MgSe [P4<sub>2</sub>/mnm, no. 136] was studied in rev-vdW-DF2, where its cell volume per atom equals 28 Å³/atom.
LaI<sub>3</sub> [Cmcm, no. 63] was studied in rev-vdW-DF2, where its cell volume per atom equals 40 Å³/atom.
Within DFT (r2SCAN), Ti<sub>2</sub>NbN<sub>3</sub> [I4/mmm, no. 139] is found to have a cell volume per atom of 10 Å³/atom.
Within PET-OMAD-S (machine-learned potential), Hf<sub>2</sub>ZnGa<sub>5</sub> [Cmmm, no. 65] is found to have a cell volume per atom of 17 Å³/atom.
Within PET-OMat-S (machine-learned potential), PdSnIn<sub>2</sub> [Cmmm, no. 65] is found to have a cell volume per atom of 26 Å³/atom.
Within EAM (force field), Co<sub>4</sub>CuAgAl<sub>2</sub> [Cmmm, no. 65] (under biaxial strain of +3% in the (001) plane) is found to have a cell volume per atom of 14 Å³/atom.
Within DFT (r2SCAN), TaPt<sub>2</sub> [Cmcm, no. 63] (ε_[100] = -1.5%, uniaxial) is found to have a cell volume per atom of 16 Å³/atom. Experiment gives unstrained TaPt2 (Cmcm) a volume of 15.90 Å³/atom (diffraction).
Ba<sub>2</sub>GeS<sub>4</sub> [Ama2, no. 40] was studied in DFT (PBEsol), where its cell volume per atom equals 28 Å³/atom. Experimentally, Ba2GeS4 (Pnma) has a volume of 26.92 Å³/atom (diffraction).
ordered Mg<sub>0.5</sub>Cd<sub>0.25</sub>Zn<sub>0.25</sub>Se [Amm2, no. 38] was studied in r2SCAN+rVV10, where its cell volume per atom equals 26 Å³/atom.
Within optB88-vdW, RuAl<sub>7</sub> [P2/m, no. 10] is found to have a cell volume per atom of 16 Å³/atom.
Within SevenNet-0 (machine-learned potential), Ba2CrVSO5 [I4mm] (remark: not the ground state) is found to have a cell volume per atom of 14 Å³/atom.
Within MACE-MPA-0 (machine-learned potential), CuZn2Al6 [P-62m] is found to have a cell volume per atom of 16 Å³/atom.
Nb<sub>3</sub>VSi<sub>2</sub>C<sub>2</sub> [P3m1, no. 156] was studied in TPSS, where its cell volume per atom equals 13 Å³/atom.
ThCr2Si2-type SrCo2Si2 [I4/mmm] (+0.5% biaxial strain in the (001) plane) was studied in hybrid DFT (HSE06), where its cell volume per atom equals 16 Å³/atom.
TiSnS<sub>3</sub>Se [Pm, no. 6] was studied in HSE06+D3(BJ), where its cell volume per atom equals 21 Å³/atom.
Within PET-OMAD-S (machine-learned potential), LaPt<sub>2</sub>Al<sub>3</sub> [P6/mmm, no. 191] is found to have a cell volume per atom of 18 Å³/atom.